First-principles data

When delafossite copper(I) chromite is calculated with SCAN, the spin moment at the Cr site is 2.38 μ_B. As measured, it has an ordered moment of 2.8 μB (single crystal, for Cr, 5 K, neutron diffraction).
We ran r²SCAN+rVV10 on L21 Co2MnGe and found that its atomisation energy per atom is 4.67 eV/atom.
We ran PBE on orthorhombic beryllium silicon nitride and found that its elastic tensor component C33 is 502 GPa, its elastic tensor component C44 is 154 GPa and its elastic tensor component C66 is 180 GPa.
When LiCa3OsO6 (R-3c) is calculated with r²SCAN+rVV10, the ΔE_f is -2.57 eV/atom.
We ran r²SCAN+rVV10, at 300 K with vibrations on manganese bismuth telluride (No. 166) and found that its atomic volume is 32.4 A^3/atom. Experiment gives it a volume of 31.69 Å³/atom (diffraction).
We ran BLYP on α-quartz GeO2 (P3121) and found that its calculated E_g (direct) is 3.14 eV. In the lab, GeO2 (P3121) shows a band gap of 6.6 eV (hexagonal, quartz type).
When X2-yttrium oxyorthosilicate (No. 15) is calculated with r²SCAN+D4, the low-frequency dielectric constant is 11.0. Experimentally, it has a static permittivity of 10.39 (monoclinic, single crystal, along b, 296 K, multi-mode whispering gallery microwave resonator).
When brucite MDH (No. 164) is calculated with HSEsol, the K_0 is 57 GPa. As measured, Mg(OH)2 (P-3m1) has a bulk modulus of 46 GPa (Brillouin scattering).
When Rb2AgVS4 (No. 70) is calculated with r²SCANh, the cell length a is 5.833 angstrom, the unit-cell edge length b is 13.480 angstrom and the unit-cell edge length c is 23.277 angstrom. In experiments on it, a = 5.82, b = 13.359, c = 23.184 Å (diffraction, on the paper's own axes).
When B27 iron monoboride is calculated with optB86b-vdW, the atomic volume is 7.9 A^3/atom. As measured, it has a volume of 8.23 Å³/atom (300 K, diffraction).
We ran r²SCANh on Tl2Cu2SnS4 (Ibam) and found that its calculated band-gap energy is 1.09 eV. In the lab, it shows a band gap of 1.4 eV (powder).
We ran HSE06+D3 on Ni (Fm-3m) and found that its spin moment at the Ni site is 0.95 μ_B. Measurements on it find an ordered moment of 0.62 μB (for Ni, neutron scattering).